* Pd2CuZn9 [P-1]: DFT (r2SCAN) volume 13.8 Å³ per atom
* PdBe5 [F-43m]: DFT (r2SCAN) volume 8.9 Å³ per atom
* SrPd2SnP [P4/nmm]: DFT (r2SCAN) volume 20.2 Å³ per atom
* MoPd6Ga [P4/mmm]: DFT (r2SCAN) volume 14.8 Å³ per atom
* Ce(CN2)Br [P21/m]: DFT (r2SCAN) volume 16.6 Å³ per atom
* AgS4 [C2/m]: r2SCAN+rVV10 volume 23.5 Å³ per atom
* Y2Pt2Zn15 [R-3m]: DFT (r2SCAN) volume 15.6 Å³ per atom
* Ti5Nb5Si6 [Amm2]: DFT (r2SCAN) volume 15.6 Å³ per atom
* EuYPb6 [P4/mmm]: DFT (r2SCAN) volume 29.3 Å³ per atom
* Ca2CuGe3 [Fmmm]: DFT (r2SCAN) volume 21.4 Å³ per atom
* BaY2MnS5 [I4/mcm]: DFT (r2SCAN) volume 22.6 Å³ per atom
* Na2Mn2CrS6 [C2/m]: DFT (r2SCAN) volume 19.4 Å³ per atom
* Tl2UTe2Br2 [P-1]: r2SCAN+rVV10 volume 36.2 Å³ per atom
* Cs3Ca2PbI9 [P-3m1]: r2SCAN+rVV10 volume 47.0 Å³ per atom
* PdC10N2H8Cl4 [P-1]: r2SCAN+rVV10 volume 12.7 Å³ per atom [measured: volume 13.29 Å³/atom (150 K, diffraction)]
* Sc3RuPt2Ga3 [P-62m]: DFT (r2SCAN) volume 16.9 Å³ per atom